Calculated properties

orthorhombic copper niobate
functional: r2SCAN+U
atomic volume: 11.3 Å³/atom
experiment: volume 11.26 Å³/atom (diffraction)

rhombohedral Fe4NbTi5(10-11) (space group R-3m), without spin polarization
functional: r²SCAN
E_vac − E_F: 3.42 eV

Be3N2 (space group P63/mmc)
functional: HSE06
computed energy band gap: 4.64 eV
experiment: Be3N2 (Ia-3): band gap 3.8 eV (film, ellipsometry)

rhombohedral InFeF6 (space group R-3)
functional: PBEsol+DMFT at 600 K
relative spectral weight of the magnetic ions at the poorer edge of that gap: 56 %

monoclinic RhSm2Ge2(001) (space group C2/m)
functional: r²SCAN
γ_surf: 1.08 J m-2

Mn2ZnGa (space group P4/mmm)
functional: revTPSS
maximum local magnetic moment: 2.67 μ_B
μ_0M: 1.21 T
magnitude of the spin polarization at the Fermi level: 36 %
energy of the lowest non-ferromagnetic order relative to the ferromagnetic state: 66 meV per magnetic atom

L12 Pt3Ti
functional: the RPA on formation and cohesion (on r2SCAN's orbitals)
remark: from hcp Ti
E_f (RPA): -0.88 eV/atom

chalcopyrite lithium aluminum telluride
functional: r²SCAN
density: 3.98 g/cm3
decomposition energy ΔE_d (compound minus competing phases): -57 meV/atom
energy of cohesion: 3.28 eV/atom

trigonal ordered WTe0.5S1.5 (space group P3m1)
functional: r2SCAN+rVV10
density: 8.30 g/cm3
decomposition energy ΔE_d (compound minus competing phases): 69 meV/atom
energy of cohesion: 5.40 eV/atom

scheelite-type zirconium germanate
functional: r2SCANh
atomic volume: 10.4 Å³/atom
experiment: volume 10.41 Å³/atom (diffraction)

Sr2FeAlO6 (space group P4/mmm)
functional: r2SCAN+U
shear modulus of elasticity: 102 GPa
Young modulus: 252 GPa

trigonal CaSiTeO6 (space group P312)
functional: diffusion Monte Carlo on cohesion (with LDA's fixed nodes)
cohesive energy E_coh from diffusion quantum Monte Carlo: 5.02 eV/atom

monoclinic potassium hexachlorotellurate
functional: diffusion Monte Carlo on cohesion (with LDA's fixed nodes)
cohesive energy E_coh from diffusion quantum Monte Carlo: 2.76 eV/atom

cubic TiBi12O20 (space group I23)
functional: r²SCAN
shear modulus of elasticity: 31.7 GPa
Young modulus: 81 GPa

alpha-sodium thiophosphate(001)
functional: r²SCAN
γ_surf: 0.34 J m-2

hexagonal Ga3Ti5 (space group P6_3/mcm)
functional: r²SCAN
maximum local magnetic moment: 0.47 μ_B
μ_0M: 0.16 T
magnitude of the spin polarization at the Fermi level: 44 %
energy of the lowest non-ferromagnetic order relative to the ferromagnetic state: 7 meV per magnetic atom